Calculated properties

crystal, symmetry, case, theory, remark, result, measured
W3Si4, I4/mmm, +3.38% shear strain between [110] and [001], HSE, -, computed band gap Eg 0.00 eV, -
chalcopyrite copper gallium telluride, -, [110] axis strained uniaxially by -1.5%, DD-PBE0, -, computed band gap Eg 0.87 eV, unstrained CuGaTe2 (I-42d): band gap 1.2 eV
hexagonal SnFe3, -, [1-100] axis strained uniaxially by -1%, HSE12, -, density of states within about 0.2 eV of the Fermi energy 0.267 states/eV per atom; spin polarization near the Fermi level -18.53 %; largest atomic spin magnetic moment 3.164 Bohr magnetons, "unstrained SnFe3 (P63/mmc): ordered moment 2.27 μB (single crystal, for Fe, 2 K, SQUID saturation magnetisation per Fe)"
InBSb2, P-4m2, +2% uniaxial strain along [100], r²SCAN+D4, -, density of states within about 0.2 eV of the Fermi energy 0.088 states/eV per atom; strain-induced change in total energy 2.607 meV per atom; uniaxial tensile stress (negative in compression) 1.544 GPa, -
Au3Ni2Ti3, P-62m, -, optPBE-vdW, -, formation energy from the elements -0.45 eV atom⁻¹, -
CuLaMgP2, P3m1, -, PET-MAD-S 1.6+D3(BJ) (machine-learned potential), -, bulk elastic modulus 79 GPa, -
Heusler Fe2MnSi, -, [001] axis strained uniaxially by +1.5%, HSE, doubtful, min. optical phonon freq. at Γ (imag. as negative) -408.1 cm^-1, -
IrRuBaAs2, I-4m2, -, GGA-PBEsol, -, min. optical phonon freq. at Γ (imag. as negative) 77.30 cm^-1; 300 K lattice-scattering resistivity in the basal plane 40.68 uOhm cm; phonon-limited resistivity along the c axis at 300 K 65.80 uOhm cm; EPC constant λ 0.428; electronic MFP λe (T = 300 K) 4.434 nm, -